Simulation summary

Task: estimate the HSE06 result for barium platinate in No. 63.
Answer: calculated band gap 2.38 eV

Experiment gives unstrained LiTaO3 (R3c) an optical gap of 4.64 eV (single crystal, optical absorption).
Task: estimate the r²SCAN0 result for ferroelectric lithium tantalate (+1% uniaxial strain along [1-100]).
Answer: calculated band gap 6.36 eV

Task: estimate the HSE06 result for W<sub>7</sub>Nb in No. 123.
Answer: calculated band gap 0.00 eV

Q: What does HSE06 give for HgSe<sub>2</sub> in No. 225 (on the lattice of ZnSe2)?
A: The calculated band gap is 0.00 eV.

Q: What does LDA give for WLiNa<sub>2</sub>O<sub>3</sub>F<sub>3</sub> in No. 146?
A: The calculated band gap is 4.39 eV.

Task: estimate the PBEsol result for Al<sub>2</sub>Ga<sub>6</sub>N<sub>5</sub>Sb<sub>3</sub> in No. 160.
Answer: calculated band gap 0.00 eV

Task: estimate the GW (G₀W₀@r²SCAN) result for Sr2ZrPbO6 in R3.
Answer: calculated band gap 3.84 eV

Experimentally, unstrained GeO2 (rutile, P42/mnm) has a band gap of 4.6 eV.
Task: estimate the r²SCANh result for α-PbO2-type GeO2 in Pbcn (-3% biaxial strain in the (010) plane).
Answer: calculated band gap 4.23 eV

Q: What does HSE06 give for AlAgCo<sub>2</sub> in No. 123 (on the lattice of Co2CuAl) (remark: doubtful: it relaxed to a cell whose proportions differ from the given one's by over 8%)?
A: The calculated band gap is 0.00 eV.

Q: What does HSE06+D3(BJ) give for HfSSe in No. 12 (at 1.5 GPa)?
A: The calculated band gap is 1.20 eV.

Task: estimate the MVS result for SnCo<sub>2</sub>Hf in No. 131 (no spin).
Answer: calculated band gap 0.00 eV

In experiments on YTaO4 (C2/c), the optical gap is 5.0 eV (single crystal, absorption edge from Tauc plots of polarized transmittance).
Q: What does HSE06@PBE give for M-yttrium tantalate?
A: The calculated band gap is 5.90 eV.

Task: estimate the PBE0 result for Al<sub>2</sub>In<sub>3</sub>Sb<sub>3</sub>As<sub>2</sub> in No. 8 (at 2 GPa).
Answer: calculated band gap 1.60 eV

Q: What does HSE06+D3(BJ) give for Bi<sub>2</sub>Sr<sub>3</sub>Se<sub>4</sub>Te<sub>2</sub> in No. 166 (on the lattice of Sr3Bi2S4Te2)?
A: The calculated band gap is 1.06 eV.

Task: estimate the PBEsol result for IrNi<sub>3</sub> in No. 71.
Answer: calculated band gap 0.00 eV

Q: What does HSE03 give for W<sub>2</sub>Zr<sub>3</sub> in No. 139 (+1.6% uniaxial strain along [001])?
A: The calculated band gap is 0.00 eV.

Q: What does HSE06 give for Na<sub>3</sub>Ba<sub>3</sub>Sb<sub>2</sub>Bi in No. 189 (at 3 GPa)?
A: The calculated band gap is 1.22 eV.

Experiment gives CH4N2O (P-421m) at ambient pressure an optical gap of 6.18 eV (optical data).
Task: estimate the HISS result for urea (CH<sub>4</sub>N<sub>2</sub>O) (at 2 GPa).
Answer: calculated band gap 7.63 eV

Q: What does HSE06 give for Mg<sub>6</sub>Te<sub>5</sub>Se in No. 12 (+1.2% shear strain between [001] and [010])?
A: The calculated band gap is 1.12 eV.

Task: estimate the r2SCAN result for TiLa<sub>2</sub>SrO<sub>6</sub> in No. 148 (on the lattice of SrLa2SnO6).
Answer: calculated band gap 3.43 eV

Task: estimate the HSE06+D3(BJ) result for C<sub>14</sub>H<sub>10</sub> in No. 4 (at 1.5 GPa).
Answer: calculated band gap 3.47 eV

Q: What does HSE06 give for Al<sub>4</sub>Ga<sub>3</sub>P<sub>6</sub>As in No. 160 (+1.2% biaxial strain in the (0001) plane)?
A: The calculated band gap is 1.94 eV.

Task: estimate the r2SCAN result for V<sub>3</sub>CP in No. 63 (-1% biaxial strain in the (001) plane).
Answer: calculated band gap 0.00 eV

Task: estimate the PBEsol result for ZnHg<sub>2</sub>Cd<sub>2</sub>Se<sub>5</sub> in No. 119 (-1% uniaxial strain along [001]).
Answer: calculated band gap 0.00 eV

Task: estimate the PBEsol result for MnPb4 in Fmmm (+2% biaxial strain in the (001) plane) (remark: not the ground state).
Answer: calculated band gap 0.00 eV

Task: estimate the HSE06 result for BiIn<sub>3</sub>Ni<sub>2</sub> in No. 42 (on the lattice of Ag2In3Bi).
Answer: calculated band gap 0.00 eV

Task: estimate the HSE12s result for Ge<sub>2</sub>SnSe<sub>2</sub>Te<sub>2</sub> in No. 12 (on the lattice of Ge2PtSe2Te2).
Answer: calculated band gap 0.00 eV

Q: What does rev-vdW-DF2 give for Zr<sub>3</sub>S<sub>2</sub>Te<sub>2</sub>Se<sub>2</sub> in No. 1 (P1 order with 40% unlike pairs)?
A: The calculated band gap is 0.00 eV.

Q: What does TM give for FeLuSrBaO<sub>6</sub> in No. 216?
A: The calculated band gap is 0.37 eV.

Q: What does HISS+SOC give for LiPt<sub>2</sub>Ca<sub>2</sub> in No. 71?
A: The calculated band gap is 0.00 eV.

Q: What does rSCAN give for Co<sub>4</sub>LaNaO<sub>8</sub> in No. 216?
A: The calculated band gap is 1.73 eV.

Task: estimate the HSE12s result for Ag2HgGeTe4 in Pmn21.
Answer: calculated band gap 0.37 eV